Calculated properties

KAlF4 (I-4m2), (100) surface, 18.3 Å film by HSE06@PBE => ionization potential (IP) 10.7 eV
B2 AlPd (Pm-3m), (110) surface, 10.8 Å film by GGA-PBE (remark: doubtful: it includes the strain energy of another functional's geometry) => surface energy per unit area 1.1 J/m^2
(0001)-oriented potassium phosphide surface (P6₃/mmc, #194), film thickness 15.2 Å by PW91 (remark: doubtful: it includes the strain energy of another functional's geometry) => surface energy per unit area 0.2 J/m^2
CsSi (Cmcm), (001) surface, 9.7 Å film by SCAN (remark: doubtful: it includes the strain energy of another functional's geometry) => surface energy per unit area 0.3 J/m^2
LaIrGe3 (I4mm), As substituting for Ge (5-fold site), 1 in 15 by GGA-PBE => density of states within about 0.4 eV of the Fermi energy 0.328 states/eV per atom
Ti₄C₃N (Pm-3m, #221) by r2SCAN+rVV10 => theoretical band gap 0.0 eV
aluminum (Fm-3m, #225), Cᵢ× defect, supercell of 27 atoms by GGA-PBEsol => maximum host-atom displacement Δr_max 0.052 Å
(10-10)-oriented ordered Ga₀.₅Al₀.₅ surface (R-3m, #166), film thickness 8.4 Å by PBE+D3 (remark: doubtful) => density of states within about 0.2 eV of the Fermi energy 0.375 states/eV per atom
NbSiC₂ (P3m1, #156), Si_Nb× defect, supercell of 36 atoms by GGA-PBEsol => avg. 1NN radial relaxation around the defect (+ outward, − inward) -0.167 Å, maximum host-atom displacement Δr_max 0.257 Å
PtCu5 (C2/m), (100) surface, 15.7 Å film by GGA-PBEsol => surface energy per unit area 1.9 J/m^2
LiInSe2 (Pna21), neutral Li-on-In antisite, 32-atom cell, from the pure elements by GGA-PBEsol (remark: doubtful: it includes the strain energy of another functional's geometry) => energy of formation 2.1 eV
(001)-oriented CsGaS₂-mC16 surface, film thickness 5.5 Å by vdW-DF-cx => ionization potential (IP) 5.0 eV
CeZrO2S2 (R3m), sheet, 1 layer by HSE06 hybrid DFT => theoretical direct band gap 2.287 eV
Fe3CoPtNi (Amm2) by MACE-MPA-0 (machine-learned potential) (remark: without LO-TO splitting) => highest Γ-point phonon frequency 224 cm⁻¹
VF4 (P21/c) by DFT-LDA => theoretical band gap 0.2 eV
ordered Sc₀.₅In₀.₅N, slab cut parallel to the (11-20) plane, thickness ≈ 7 Å, Y substituted for the outermost Sc by GGA-PBE => electron affinity (EA) 3.0 eV
LiPt₃CdZn₃ (P-4m2, #115) by GGA-PBE => density of states within about 0.4 eV of the Fermi energy 0.321 states/eV per atom
(010)-oriented TaNbAsP surface (Imm2, #44), film thickness 3.4 Å by PW91 => electron affinity (EA) 4.9 eV
CoNi2Si6 (Immm) by DFT-LDA => heat of formation -0.5 eV per atom
Nb₆InSn (Pm-3, #200), In_Sn× defect, supercell of 32 atoms by GGA-PBEsol => density of states within about 0.4 eV of the Fermi energy 1.230 states/eV per atom
LiMnRhO₄ (Imma, #74), V_Mn× defect, supercell of 28 atoms by PBEsol+U => net magnetic moment of the simulation cell (spin only) 11 Bohr magnetons, maximum local spin moment 3.108 Bohr magnetons
Hf4Nb2CN5 (P-3m1), O substituting for N (site 3 of 3), 20% O by GGA-PBEsol => lattice parameter a 3.069 Å, lattice parameter c 16.45 Å, ⟨dNN⟩ (dopant site, 6-fold coordination) 2.274 Å, change in average atomic volume 0.245 %
Pt3PdBiSb7 (R3) by GGA-PBE => ρ 10.17 g cm⁻³, average nearest-neighbor distance ⟨dNN⟩ 2.714 Å, lattice parameter a 9.393 Å, lattice parameter c 11.23 Å, mean nearest-neighbour (NN) distance of bismuth for a coordination number of 4 2.831 Å, mean nearest-neighbour (NN) distance of antimony for a coordination number of 4 2.760 Å
(100)-oriented cesium lead bromide surface (I4/mcm, #140), film thickness 4.2 Å by GGA-PBE => electron affinity (EA) 4.0 eV
sinoite (disilicon dinitride oxide) by MACE-MPA-0 (machine-learned potential) => mean atomic volume 12 Å³ per atom; vs observed: volume 11.81 Å³/atom (diffraction)
(110)-oriented zincblende aluminum phosphide surface (F-43m, #216), film thickness 7.8 Å by r2SCAN meta-GGA => electron affinity (EA) 4.3 eV
HfSSe (C2/m), sheet, 5 layers by r2SCAN+D3(BJ) => cleavage energy Ecl 0.3 J/m^2
(10-10)-oriented 4H-silicon carbide surface, H-terminated 8.0 Å slab by PBEsol+D3 => theoretical band gap 2.6 eV; vs observed: bulk SiC (4H, P63mc): band gap 3.23 eV (indirect)
Sc₂InGaO₆ (R3, #146), V_Sc× defect (site 1 of 2), supercell of 40 atoms by r2SCAN meta-GGA => net magnetic moment of the simulation cell (spin only) 3 Bohr magnetons, maximum local spin moment 0.664 Bohr magnetons
(001)-oriented IrCoGeSi surface (P2₁, #4), film thickness 9.4 Å by GGA-PBEsol => density of states within about 0.2 eV of the Fermi energy 0.717 states/eV per atom
(001)-oriented β-TaNO surface, film thickness 7.6 Å by HSE06@PBE => theoretical band gap 3.1 eV; vs observed: bulk TaNO (P21/c): band gap 2.5 eV
(11-20)-oriented Si₂CGe surface (P3m1, #156), film thickness 5.2 Å by GGA-PBE => density of states within about 0.2 eV of the Fermi energy 0.459 states/eV per atom